Simulation summary

HSEsol run on W7Co6 (R-3m) finished: theoretical band gap = 0.00 eV
optB86b-vdW run on triclinic C3H5NTe2 (P-1) finished: theoretical band gap = 1.91 eV
PET-OMat-S (machine-learned potential) run on rhombohedral CdGaBiSe (R3m) finished: bulk modulus = 37 GPa
GGA-PBEsol run on Ca2IrGaO6 (C2/m), +1.5% biaxial strain in the (010) plane finished: density of states within about 0.2 eV of the Fermi level = 0.545 states/eV per atom, spin polarisation near the Fermi level = -34.92 %, largest spin moment on one atom = 0.888 μB, energy relative to the unstrained cell = 4.619 meV/atom, mean in-plane stress, positive in tension = 4.580 GPa
GGA-PBEsol run on orthorhombic FePd2PtNi4 (Pmmm) (remark: doubtful: it relaxed to a cell whose proportions differ from the given one's by over 8%) finished: volume = 12.3 Å³/atom
r²SCAN run on trigonal Pb5TaSb3O15 (P3m1) finished: hole mass (harmonic mean over directions) = 5.064 m_e
HSE run on tetragonal Ac2HfN2S2 (I4/mmm), +1.5% uniaxial strain parallel to [001] finished: volume = 20.2 Å³/atom
HSE run on monoclinic NiVO4 (P2/c), -0.75% uniaxial strain parallel to [010] finished: magnetic moment = 0.17 μB/atom
r²SCAN+D3(BJ) run on monoclinic PtV2S2Se4 (C2/m) finished: density = 6.539 g/cm³, mean distance to the nearest neighbour = 2.399 Å, lattice constant a = 12.13 Å, lattice constant b = 3.155 Å, lattice constant c = 9.866 Å, β of the conventional cell = 114.4 °
GW (G0W0@HSE06) run on InGaB2As4 (P1), +0.75% biaxial strain in the (001) plane finished: theoretical band gap = 0.76 eV
r²SCAN run on La2PO2 (I4/mmm) finished: density = 5.438 g/cm³, mean distance to the nearest neighbour = 2.574 Å, lattice constant a = 3.955 Å, lattice constant c = 13.30 Å, mean distance from the P site to its 20 nearest neighbours = 3.728 Å
SG4 run on orthorhombic NbWRuCu5 (Pmm2) finished: volume = 13.1 Å³/atom
GW (G0W0@PBEsol) run on orthorhombic Al4CO4 (Cmc21), +2% (001) biaxial strain, out-of-plane dimension fixed finished: theoretical band gap = 5.61 eV
GGA-PBEsol run on monoclinic Ba2Mg2Sb3 (C2/m), -0.5% uniaxial strain parallel to [001] finished: volume = 33.2 Å³/atom
PBEsol+DMFT run on tetragonal Zr2FeNi9 (P4/mmm) finished: theoretical band gap = 0.00 eV
r²SCAN run on tetragonal PtPd5As (P4/mmm), (001) in-plane biaxial strain of -0.75% finished: volume = 15.6 Å³/atom
GGA-PBEsol run on cubic Zn2SiSe4 (Fd-3m) finished: longitudinal speed of sound in a polycrystal = 4.409 km/s, transverse speed of sound in a polycrystal = 2.055 km/s, elastic Debye temperature = 250.6 K
LDA run on Pt4S6SeTe (P3m1) finished: density of states within about 0.4 eV of the Fermi level = 0.223 states/eV per atom
GGA-PBEsol run on NaPuCO5 (P63/mmc), +3.6% biaxial strain in the (11-20) plane finished: volume = 13.4 Å³/atom
CHGNet 0.3.0 (machine-learned potential) run on rhombohedral K4HgP2 (R-3m) finished: volume = 35.8 Å³/atom [expt.: volume 35.78 Å³/atom (diffraction)]
EV93 run on tetragonal Dy2BiO2 (I4/mmm), under 2.5 GPa pressure finished: largest spin moment on one atom = 4.728 μB
rVV10 run on triclinic C11H12FIN4O3 (P1), under 2 GPa pressure (remark: doubtful: two programs disagree under rVV10) finished: electron effective mass = 1.68 m_e
HSE run on tetragonal CsRbK2Sr4Bi4 (I4mm), (001) in-plane biaxial strain of +1.6% finished: electron effective mass = 0.17 m_e
r²SCAN run on orthorhombic UFeSe3 (Cmcm) finished: theoretical band gap = 0.00 eV
GGA-PBEsol run on tetragonal Cs2FeBrF6 (I4/mmm), AFM, alternating (001) planes finished: theoretical band gap = 0.20 eV
optB86b-vdW+U run on hexagonal U3O8, P-62m before relaxation finished: magnetic moment = 0.18 μB/atom
r²SCAN run on tetragonal MoCoPt6 (P4/mmm) (remark: not the ground state; doubtful: it includes the strain energy of another functional's geometry) finished: formation energy = -0.21 eV/atom
SCAN run on rhombohedral Mg4Ge3Se5Te2 (R3m) finished: hole mass (harmonic mean over directions) = 0.608 m_e
v2-sregTM run on Mn2AlB2 MAB phase (Cmmm) finished: magnetic moment = 0.12 μB/atom
r²SCAN run on RbKSc2S4 (P-6m2) finished: electron effective mass = 0.72 m_e
LDA run on orthorhombic MnCoB2 (Pmc21), under 4 GPa pressure finished: density of states within about 0.2 eV of the Fermi level = 0.929 states/eV per atom, spin polarisation near the Fermi level = 10.06 %, largest spin moment on one atom = 0.653 μB
GGA-PBEsol run on trigonal RhC6N6H3 (P-31m), (0001) in-plane biaxial strain of -1.2% finished: theoretical smallest direct gap = 5.447 eV